formula; space group; system; functional; remark; result; lab value
Eu2PtNi4B3; P4/mbm, No. 127; -; PBE+U; -; atomic volume 15.4 Å^3/atom; -
RuCo3; R-3m; -3% biaxial strain in the (0001) plane; PBEsol; -; "electronic DOS in a window of about ±0.2 eV centered on the Fermi energy 1.303 states/eV per atom; ⟨vF⟩ 3.203 10⁵ m/s; spin polarization P close to the Fermi level -32.07 %; maximum local spin moment 1.574 μ_B; E(ε) − E(0) 41.01 meV atom⁻¹; average in-plane stress (tensile positive) -20.87 GPa"; -
WO3; Cmcm, No. 63; +2.4% biaxial strain in the (010) plane; PBE; doubtful; "reciprocal of the direction-averaged inverse hole effective mass 1.753 m₀; E(ε) − E(0) 15.80 meV atom⁻¹"; -
In6P5As; C222, No. 21; -1.6% biaxial strain in the (001) plane; PBE; without LO-TO splitting; highest Γ-point phonon frequency 321 cm^-1; -
CdZn7O8; Amm2; -; PBEsol; -; electron effective mass m* 0.08 m₀; -
CaCl2; Fm-3m; +3.38% shear strain between [110] and [001]; PBEsol; -; theoretical minimum direct energy gap 4.707 eV; unstrained CaCl2 (Pnnm): band gap 10.5 eV (single crystal, XPS and quantum yield)
ordered TaW0.5Mo0.5C2; Amm2, No. 38; +1.5% biaxial strain in the (010) plane; r2SCAN; doubtful; E(ε) − E(0) 11.07 meV atom⁻¹; -
InGa3O6; Cm; +1% biaxial strain in the (001) plane; GFN1-xTB (tight binding); -; "E(ε) − E(0) 1.720 meV atom⁻¹; average in-plane stress (tensile positive) 2.287 GPa"; -
VPtSe2Te2; P3m1; on the lattice of TaPtSe2Te2; PBE; -; theoretical electronic band gap 0.00 eV; -
Ag3Zn3SnGe; Pm; -; MACE-MPA-0 (machine-learned potential); -; atomic volume 18.2 Å^3/atom; -
ordered Hf0.5Ti0.5IrO4; Pm, No. 6; at 8 GPa; r2SCAN; -; "lattice parameter a 4.532 Å; lattice parameter b 3.125 Å; c-axis lattice parameter 9.160 Å; crystal density 9.456 g/cm3; nearest-neighbor distance averaged over all atoms 1.960 Å; average Ir-site bond length (6 nearest neighbors) 1.976 Å"; -
Ta3Al5; Pmmm; +5.4% shear strain between [010] and [100]; PBE; -; "electronic DOS in a window of about ±0.2 eV centered on the Fermi energy 0.491 states/eV per atom; E(ε) − E(0) 16.88 meV atom⁻¹; shear stress 6.051 GPa"; -
Sc3GaO6; R3, No. 146; at 12 GPa; PBE; doubtful; reciprocal of the direction-averaged inverse hole effective mass 1.374 m₀; -
L12 LaSn3; Pm-3m; +1.5% uniaxial strain along [001]; PET-MAD-S 1.6 (machine-learned potential); -; atomic volume 27.3 Å^3/atom; unstrained LaSn3 (Pm-3m): volume 27.34 Å³/atom (diffraction)
Sc2PbS4; Pnma; -; PET-OMAD-S (machine-learned potential); -; formation energy -1.58 eV atom⁻¹; -
VCl2; C2/m, No. 12; -2% biaxial strain in the (001) plane; PBE+D3(BJ); -; "lattice parameter a 5.710 Å; lattice parameter b 3.509 Å; c-axis lattice parameter 5.917 Å; crystal density 3.416 g/cm3; nearest-neighbor distance averaged over all atoms 2.436 Å; shortest V–X distance (X in the first shell) 2.436 Å"; unstrained VCl2 (P-3m1): density 3.09 g/cm³ (293 K)
CuScF2Cl2; P4mm; -; PBE+D3(BJ); -; "crystal density 3.631 g/cm3; nearest-neighbor distance averaged over all atoms 2.246 Å; lattice parameter a 3.532 Å; c-axis lattice parameter 7.970 Å; average Sc-site bond length (4 nearest neighbors) 1.983 Å"; -
PtNiSi2; P4mm, No. 99; -; RPBE; -; "electronic DOS in a window of about ±0.2 eV centered on the Fermi energy 0.270 states/eV per atom; ⟨vF⟩ 5.534 10⁵ m/s"; -
ordered Zr0.5Hf0.5O2; P21212, No. 18; -; PBE; -; atomic volume 12.6 Å^3/atom; -
Ni2H; R-3m, No. 166; +1% uniaxial strain along [0001]; PET-OMat-S (machine-learned potential); -; atomic volume 7.9 Å^3/atom; -
Cd2STe; P3m1; +3% biaxial strain in the (0001) plane; r2SCAN; without LO-TO splitting; highest Γ-point phonon frequency 250 cm^-1; -
ordered PbS0.25Se0.25Te0.5; Pmm2, No. 25; -0.8% biaxial strain in the (001) plane; PBE; doubtful: the result may have an error that comes from the set-up or the analysis; electron effective mass m* 0.15 m₀; -
AuSbS2; R-3m; -; PBEsol; -; atomic volume 19.8 Å^3/atom; -
ordered Mg0.5Zn0.5O; Pmc21, No. 26; -; AM05; -; atomic volume 12.0 Å^3/atom; -